SnAlAg2Ba (Imm2, no. 44) by r2SCAN => volume 25.4 Å³/atom
CsFr3Br4F4 (Amm2, no. 38) by PBEsol => volume 31.3 Å³/atom
Zn7Se4S2Te (Cm) by PET-OMAD-S (machine-learned potential) => volume 22.1 Å³/atom
wurtzite BP, +2.25% (11-20) biaxial strain by WC => volume 12.3 Å³/atom [experiment: unstrained BP (F-43m): volume 11.68 Å³/atom (diffraction)]